Computed values

Formula	Symmetry	Case	Method	Remark	Result	experiment
chalcopyrite AgGaS2	I-42d	Cd substituting for Ag, 25% Cd	DFT (PBE)	-	theoretical largest eigenvalue gap in the neighborhood of the Fermi level 0.817 eV; theoretical occupied-unoccupied gap 0.000 eV	undoped AgGaS2 (I-42d): band gap = 2.58 eV
La5YO9	P3m1	Zr(La) (site 4 of 5), 1 in 15	vdW-DF	doubtful: the moment doesn't fit the electron count, so bands are partly filled on this k-mesh	net spin magnetization integrated over the cell 0.750 μB; maximum local spin moment 0.127 μB	-
In2AlAs3 (1 0 0)	I-4m2	6.4 Å film	DFT (PBE)	-	valence band maximum below the vacuum level 4.99 eV	-
InAl2PAs2 (0 1 0)	Cm	8.1 Å film	PBE+D4	-	valence band maximum below the vacuum level 5.26 eV	-
ordered Ge0.5Si0.5O2	I4_1md	-	DFT (PBEsol)	-	a-axis lattice constant 6.096 angstrom; cell length c 5.576 angstrom; density ρ 5.280 g/cm^3; mean distance to the closest neighbouring atom 1.791 angstrom; shortest nearest-neighbor distance 1.767 angstrom	-
Al2NP	P3m1	(11-20) surface, 12.2 Å film	DFT (PBE)	-	mean distance to the closest neighbouring atom 1.997 angstrom; slab thickness between the outermost nuclei 11.61 angstrom; shortest nearest-neighbor distance 1.817 angstrom	-
pyrophanite (MnTiO3)	R-3	Nb(Ti), 1 in 8	DFT (PBEsol)	doubtful: the moment doesn't fit the electron count, so bands are partly filled on this k-mesh	net spin magnetization integrated over the cell 0.763 μB; maximum local spin moment 4.243 μB	-
Sn3Hf3S6TeSe5	P31m	-	PBE+D3(BJ)	-	ΔE_mix vs. P3m1 SnHfS2Se2 and P3m1 SnHfS2Te2 5.419 meV atom⁻¹	-